Simulation summary

[GGA-PBEsol] C2CoLu2Pt (Pmmm, No. 47): V/N = 14.7 Å^3/atom
[GGA-PBEsol] Ge2Sc2Se2Te3 (Cm, No. 8): hole eff. mass (directional harmonic avg.) = 0.223 mₑ
[GGA-PBE] hcp Al (P63/mmc), +1% biaxial strain in the (0001) plane, other dimensions held: density of states N(E) averaged over approximately EF ± 0.2 eV = 0.427 states/eV per atom, average Fermi velocity = 14.68 10⁵ m/s, strain energy Es = 2.073 meV/atom, mean biaxial stress (tension positive) = 1.772 GPa
[PET-MAD-S 1.6+D3(BJ) (machine-learned potential)] wurtzite HgTe (P63mc): V/N = 34.9 Å^3/atom; vs experimental value: HgTe (F-43m): volume 33.85 Å³/atom (diffraction)
[GGA-PBE] C54 Ge2Ti (Fddd, No. 70): energy difference ΔE with respect to the Immm phase = -148.7 meV/atom
[GGA-PBEsol] HfC (P63/mmc): formation enthalpy = -0.71 eV per atom; vs experimental value: HfC (Fm-3m): formation enthalpy -230.1 kJ/mol (298 K)
[r²SCAN+D3(BJ)] ReSSe (P-3m1, No. 164), +3% biaxial strain parallel to (0001), zero out-of-plane strain: density of states N(E) averaged over approximately EF ± 0.2 eV = 1.076 states/eV per atom, strain energy Es = 7.892 meV/atom, mean biaxial stress (tension positive) = 0.755 GPa
[WC] 2H-AlP, (11-20)-plane biaxial strain: -3.6%: V/N = 19.8 Å^3/atom